Computed values

TiZrCN (P4mm), V substituting for Zr (next to 5 C and 1 N), 25% V by WC -> density of states within about 0.4 eV of the Fermi energy 0.329 states/eV per atom
β-Zn2V2O7 by hybrid DFT (HSE06) -> calculated direct gap E_g,dir 3.636 eV
orthorhombic O5 Ta2(010) surface (Pmmn), t_film = 19.7 Å by DFT-PBEsol -> ionization energy 5.6 eV
trigonal Al1 As1 In2 Sb2(11-20) surface (P3m1), t_film = 6.6 Å by SevenNet-0 (machine-learned potential) -> surface energy γ 0.4 J m⁻²
rock-salt ZrN (Fm-3m), (001) surface, 13.8 Å film by vdW-DF -> electron work function 2.2 eV [experiment: ZrN (Fm-3m): work function = 3.9 eV]
MgCu2-type CaAl2, neutral nitrogen in an interstitial position, supercell of 24 atoms, under calcium-rich conditions by DFT-PBEsol -> E_f -0.8 eV
monoclinic Ga1 Pb2 Sn2(100) surface (P2/c), t_film = 18.3 Å by PET-OMat-S (machine-learned potential) -> surface energy γ 0.3 J m⁻²
B1 ZnO(001) surface, t_film = 6.4 Å by DFT-PBE -> calculated direct gap E_g,dir 2.278 eV [experiment: bulk ZnO (P63mc): band gap = 3.34 eV]
tetragonal I1 La1 O1 (P4/nmm), neutral lithium in an interstitial position, 24-atom supercell by DFT-PBE -> calculated maximum bandgap in the neighbourhood of the Fermi energy 3.482 eV, calculated energy of the lowest unoccupied state relative to the highest occupied state 0.000 eV [experiment: undoped I1 La1 O1 (P4/nmm): optical gap = 4.82 eV (powder, diffuse reflectance edge)]
tetragonal Ge1 O4 Si1 (P-421m), neutral germanium vacancy defect, 24-atom supercell by DFT-PBEsol -> mean outward relaxation of the nearest neighbours around the defect 0.083 Å, maximum change in position of a host atom 0.111 Å
rutile (TiO2), (110) surface, t_film = 12.9 Å by hybrid DFT (HSE06) -> calculated direct gap E_g,dir 3.717 eV [experiment: bulk TiO2 (rutile, P42/mnm): smallest direct gap = 3.2 eV]
monoclinic Mg1 S4 Se1 Zn4 (Cm), antimony on the sulfur site (site 2 of 4), 1/12 substitution by DFT (LDA) (remark: doubtful: the moment doesn't fit the electron count, so bands are partly filled on this k-mesh) -> calculated maximum bandgap in the neighbourhood of the Fermi energy 1.079 eV, calculated energy of the lowest unoccupied state relative to the highest occupied state 0.000 eV
Sr2Pb3 (P4/mbm) by optB88-vdW -> cell volume per atom 36 Å³ per atom [experiment: volume = 34.18 Å³/atom (293 K, diffraction)]
orthorhombic Cd1 Hg2 S2 Se2 Zn1 (Pmm2) by TPSS (remark: doubtful: it includes the strain energy of another functional's geometry) -> mixing energy relative to Cd3ZnS2Se2 and Hg3ZnS2Se2 in the Pmm2 structure 1.324 meV/atom
orthorhombic Si1 V1(010) surface (Amm2), t_film = 9.0 Å by revPBE -> electron work function 4.0 eV
orthorhombic O4 Ti1 Zr1(110) surface (Pmc21), t_film = 3.6 Å by rigid-ion Morse (force field) -> surface energy γ 0.8 J m⁻²
hexagonal InN(10-10) surface, t_film = 9.1 Å by DFT (LDA) -> mean distance to the closest neighbouring atom 2.071 Å, slab thickness between the outermost nuclei 7.049 Å, shortest interatomic contact 2.017 Å
GeBiSbTe4, neutral Te vacancy (next to 3 Bi) in a sheet, 28-atom cell, from the pure elements by DFT-PBE -> E_f 1.3 eV
rhombohedral Mo6 W1(11-20) surface (R-3), t_film = 5.9 Å by DFT-PBE -> electron work function 3.9 eV
rhombohedral As1 Ga2 N1(11-20) surface (R3m), t_film = 7.2 Å by DFT-PBE (remark: doubtful: the cell isn't fully relaxed) -> ionization energy 4.4 eV
orthorhombic Ba1 Nb1 O6 Sr1 Ti1 (Pmmm) by rSCAN -> calculated band gap E_g 0.0 eV
tetragonal Ge1 S4 Si1 (I-4) by DFT-PBEsol -> E_form -0.5 eV per atom
NbVP2 (Imm2), (010) surface, 8.2 Å film by DFT-PBE -> density of states within about 0.2 eV of the Fermi energy 0.813 states/eV per atom
tetragonal La1 Li1 O4 Ti1(100) surface (P4/nmm), t_film = 9.4 Å by PET-OMAD-S (machine-learned potential) -> surface energy γ 0.7 J m⁻²